Calculated properties

DFT-PBEsol run on Cu2SiS3, (010)-oriented film, ca. 11 Å thick, in the ordered crystal's own setting, outermost S sites occupied by Se finished: mean nearest-neighbour (NN) spacing = 2.164 angstrom, geometric thickness (center to center of the outermost atoms) = 9.513 angstrom, first-neighbor distance from a substitutional site to the film's host atoms = 2.224 angstrom
hybrid DFT (HSE06) run on PdSc, (110)-oriented film, thickness ≈ 9 Å, Y substituted for the outermost Sc finished: density of states N(E) averaged over approximately E_F ± 0.2 eV = 0.628 states/eV per atom
DFT (r2SCAN) run on MgCa5 in P4/mmm finished: calculated bandgap = 0.00 eV
DFT-PBEsol run on MgZn4Se5 in I-4, (100) surface, 13.5 Å film finished: VBM depth below vacuum = 5.77 eV
DFT-PBEsol run on ordered Mg0.5Zn0.5Sn2O3, V_Sn^0 (site 1 of 4) in a sheet, 36-atom supercell, referenced to the pure elements finished: ΔE_f = 2.81 eV
MEAM (force field) run on PdNi in P3m1 finished: elastic constant C44 = 51.30 GPa, Poisson's ratio from the Hill-averaged bulk and shear moduli = 0.345, longitudinal wave speed c_L in a polycrystal = 5.113 km s⁻¹, shear sound speed (polycrystalline) = 2.484 km s⁻¹, Debye characteristic temperature from elastic data = 352.5 K
r2SCAN-L run on ordered Zr0.25Ti0.75Se2 in R-3m (remark: doubtful: it includes the strain energy of another functional's geometry) finished: enthalpy of formation = -1.29 eV/atom
r2SCAN+rVV10 run on Sb2Se2Te in R3m finished: a-axis length = 4.114 angstrom, cell parameter along the c axis = 29.60 angstrom; vs expt.: a = 4.112, c = 29.495 Å (diffraction)
DFT (r2SCAN) run on Ta2Sn in I4/mmm, (110) surface, 10.0 Å film finished: mean nearest-neighbour (NN) spacing = 2.799 angstrom, height difference between the highest and lowest nuclei in the film = 8.222 angstrom, shortest interatomic distance d_min = 2.738 angstrom
hybrid DFT (HSE06) run on corundum-type V2O3 in R-3c, (11-20) surface, 4.8 Å film finished: net magnetic moment μ = 0.80 Bohr magnetons per atom
BEEF-vdW run on NiLaSb2 in P4/nmm, Sb_Ni^0, 32-atom supercell, referenced to the pure elements (remark: doubtful: it includes the strain energy of another functional's geometry) finished: ΔE_f = 2.08 eV
LDA+U+SOC run on Cm3CdO4 in Pm-3m (remark: not the ground state) finished: largest atomic spin magnetic moment = 6.441 μ_B, maximum magnitude of the site-projected orbital moment = 0.110 μ_B